trigonal GeMo3C3Sn (P3m1, no. 156)
functional: PET-OMat-S (machine-learned potential)
C44: 14.50 GPa

rhombohedral Li2ZrWO6 (R3, no. 146)
functional: PET-OMat-S (machine-learned potential)
C44: 91.72 GPa
νH: 0.229
vL (polycrystal): 6.341 km s⁻¹
transverse wave speed cT in a polycrystalline solid: 3.759 km s⁻¹
Debye temperature (elastic): 555.4 K

Hg2SSe (P-4m2), on the lattice of Cd2SSe
functional: AM05
C44: 20.48 GPa
νH: 0.388
vL (polycrystal): 3.152 km s⁻¹
transverse wave speed cT in a polycrystalline solid: 1.347 km s⁻¹
Debye temperature (elastic): 151.5 K

InGaSb2 (P3m1)
functional: PET-MAD-S 1.6 (machine-learned potential)
C44: 20.22 GPa
νH: 0.266
empirically estimated Vickers hardness: 3.715 GPa
vL (polycrystal): 3.726 km s⁻¹
transverse wave speed cT in a polycrystalline solid: 2.104 km s⁻¹
Debye temperature (elastic): 219.5 K

CuAu-ordered GaP0.5As0.5
functional: GFN1-xTB (tight binding)
C44: 41.55 GPa
νH: 0.273
empirically estimated Vickers hardness: 5.070 GPa
vL (polycrystal): 4.946 km s⁻¹
transverse wave speed cT in a polycrystalline solid: 2.764 km s⁻¹
Debye temperature (elastic): 321.3 K

Hf3AlC2 MAX phase
functional: MACE-MPA-0 (machine-learned potential)
C44: 110.1 GPa
νH: 0.228
vL (polycrystal): 5.596 km s⁻¹
transverse wave speed cT in a polycrystalline solid: 3.323 km s⁻¹
Debye temperature (elastic): 441.6 K

tetragonal BaSrZrSnO6 (P42/m, no. 84)
functional: rigid-ion Morse (force field)
remark: doubtful
C44: 83.26 GPa
νH: 0.262
vL (polycrystal): 6.832 km s⁻¹
transverse wave speed cT in a polycrystalline solid: 3.880 km s⁻¹
Debye temperature (elastic): 530.9 K

ZnPbSTe (R3m)
functional: DFT-LDA
remark: doubtful: it relaxed to a cell whose proportions differ from the given one's by over 8%
C44: 28.48 GPa
νH: 0.342
vL (polycrystal): 3.570 km s⁻¹
transverse wave speed cT in a polycrystalline solid: 1.750 km s⁻¹
Debye temperature (elastic): 203.9 K

Ba3HfSn2O9 (P4/mmm)
functional: SevenNet-l3i5 (machine-learned potential)
C44: 89.94 GPa
νH: 0.236
vL (polycrystal): 6.079 km s⁻¹
transverse wave speed cT in a polycrystalline solid: 3.572 km s⁻¹
Debye temperature (elastic): 480.8 K

hexagonal WCr2N3 (P-6m2, no. 187)
functional: PET-OMat-S (machine-learned potential)
C44: 97.99 GPa

rhombohedral YLuO3 (R32, no. 155)
functional: MACE-MPA-0+D3(BJ) (machine-learned potential)
C44: 72.90 GPa
νH: 0.298
vL (polycrystal): 5.716 km s⁻¹
transverse wave speed cT in a polycrystalline solid: 3.065 km s⁻¹
Debye temperature (elastic): 422.9 K

tetragonal KYNb2O6 (P4/mmm, no. 123)
functional: MACE-MPA-0 (machine-learned potential)
C44: 40.96 GPa
νH: 0.339
vL (polycrystal): 7.143 km s⁻¹
transverse wave speed cT in a polycrystalline solid: 3.525 km s⁻¹
Debye temperature (elastic): 497.9 K

tetragonal TaNb2Ru3 (P4/mmm, no. 123)
functional: SevenNet-0 (machine-learned potential)
C44: 30.82 GPa
νH: 0.466

Na3CaLuSe4 (P-43m)
functional: DFT (PBEsol)
C44: 9.72 GPa
νH: 0.375
vL (polycrystal): 3.657 km s⁻¹
transverse wave speed cT in a polycrystalline solid: 1.634 km s⁻¹
Debye temperature (elastic): 177.6 K

WZ InAs
functional: PET-MAD-S 1.6+D3(BJ) (machine-learned potential)
C44: 21.81 GPa
νH: 0.304
empirically estimated Vickers hardness: 3.956 GPa
vL (polycrystal): 4.068 km s⁻¹
transverse wave speed cT in a polycrystalline solid: 2.158 km s⁻¹
Debye temperature (elastic): 236.4 K
experimental value: InAs (F-43m): Poisson's ratio = 0.3, Knoop hardness = 381 kgf/mm² (300 K), longitudinal speed of sound = 4.35 km/s, transverse speed of sound = 2.35 km/s; InAs (zincblende, F-43m): Debye temperature = 250.9 K (0 K, calorimetric)

face-centered cubic Pd
functional: DFT-LDA
C44: 96.17 GPa
νH: 0.377
vL (polycrystal): 5.010 km s⁻¹
transverse wave speed cT in a polycrystalline solid: 2.224 km s⁻¹
Debye temperature (elastic): 309.5 K
experimental value: C44 = 71.37 GPa (single crystal, 293 K, ultrasonic), Poisson's ratio = 0.39 (296 K, annealed), longitudinal speed of sound = 4540 m/s (fcc, 293 K), transverse speed of sound = 1.958 km/s (298 K, quasi-isotropic), Debye temperature = 275 K (from elastic constants, elastic constants extrapolated to 0 K)